Computed values

| formula | symmetry | case | theory | result | observed |
|---|---|---|---|---|---|
| HfZr2 | P6/mmm | (11-20) surface | DFT-r2SCAN | WF 4.24 eV | - |
| Mg8Mn3O11 | R-3m | - | DFT-HSE06 | formation enthalpy -2.54 eV atom⁻¹ | - |
| monoclinic C$_4$S$_2$F$_{12}$ | P2$_1$/c | - | DFT-HSE06 | calculated minimum vertical gap between the valence and conduction bands 5.76 eV | - |
| triclinic LuIn$_{24}$Al$_7$N$_{32}$ (1$\bar{1}$1) surface | P1 | - | DFT-r2SCAN | surface energy 1.57 J m⁻² | - |
| orthorhombic Ho$_2$Au$_3$Al$_4$Si$_2$ | Cmmm | - | DFT-r2SCAN | formation enthalpy -0.72 eV atom⁻¹ | - |
| Li3CrV2O6 | C2/m | - | DFT-r2SCAN | volume 8.8 Å³ per atom | - |
| Ca3Al2O6 | P1 | - | DFT-r2SCAN | compression modulus 80 GPa | - |
| scrutinyite-type stannic oxide | - | - | r²SCANh | calculated band gap 3.09 eV | SnO2 (Pbcn): band gap 3.74 eV (film, optical transmission) |
| triclinic Zn$_4$Fe$_4$Rh$_3$SiO$_{16}$ | P$\bar{1}$ | - | DFT-HSE06 | maximum atomic magnetic moment μ$_{max}$ 4.04 μ_B; magnetization 0.00 T; energy of the lowest non-ferromagnetic order relative to the ferromagnetic state -5 meV per magnetic atom | - |
| trigonal Pt$_3$Be$_2$ (01$\bar{1}$2) surface | P$\bar{3}$m1 | - | DFT-r2SCAN | WF 4.74 eV | - |
| Ag16ZnBe7Ge8S32 | I-4 | - | r²SCANh | volume 19.9 Å³ per atom | - |
| Zn2SeS | P-4m2 | (112) surface | DFT-r2SCAN | surface energy 0.47 J m⁻² | - |
| GaAlAsP | I212121 | (102) surface | DFT-r2SCAN | ionization potential 5.59 eV | - |
| cubic La$_3$Bi$_3$O$_{11}$ (111) surface | Pn$\bar{3}$ | - | DFT-r2SCAN | WF 4.35 eV | - |
| inverse spinel FeGa$_2$O$_4$ | Imma | - | r²SCAN+U+rVV10 | calculated minimum vertical gap between the valence and conduction bands 0.72 eV; calculated band gap including spin-orbit coupling 0.72 eV | - |
| MgBe2N2 | P-3m1 | - | r²SCAN+rVV10 | volumetric mass density 3.10 g/cm³; formation energy ΔE$_{cp}$ relative to the most competing phases -99 meV/atom; E$_{coh}$ 5.10 eV atom⁻¹ | - |
| Rb3GdBr6 | C2/c | - | an estimate of Ce³⁺'s light (r²SCAN+U ΔSCF and a learned potential's force constants, scaled to measurement) | predicted energy of the 5d–4f luminescence of Ce³⁺ 3.29 eV | - |
| tetragonal NiRh$_3$ (213) surface | I4/mmm | - | DFT-PBEsol | surface energy 2.69 J m⁻² | - |
| orthorhombic SrNb$_2$O$_6$ (strontium metaniobate) | Pnma | - | DFT-r2SCAN | volumetric mass density 5.16 g/cm³; formation energy ΔE$_{cp}$ relative to the most competing phases -31 meV/atom; E$_{coh}$ 6.65 eV atom⁻¹ | SrNb2O6 (monoclinic, P21/c): density 5.11 g/cm³ (298 K) |
| orthorhombic BaPd$_2$Al$_3$ | Cmcm | - | r²SCAN+rVV10 | magnetization M 0.00 Bohr magnetons per atom | - |
| beta-USi2 | P6/mmm | - | DFT-PBEsol | maximum atomic magnetic moment μ$_{max}$ 1.48 μ_B; magnetization 0.00 T; magnitude of the spin polarization at the Fermi level 0.00 %; energy of the lowest non-ferromagnetic order relative to the ferromagnetic state -12 meV per magnetic atom | - |
| tetragonal La$_8$Pt$_{17}$Sb$_{14}$ | I4cm | - | DFT-r2SCAN | volume 22.4 Å³ per atom | - |
| BaPb3O4 | P-62c | - | DFT-r2SCAN | calculated band gap 2.46 eV | - |
| Y36Mo5SeO72 | P-1 | - | DFT-r2SCAN | magnetization M 0.00 Bohr magnetons per atom | - |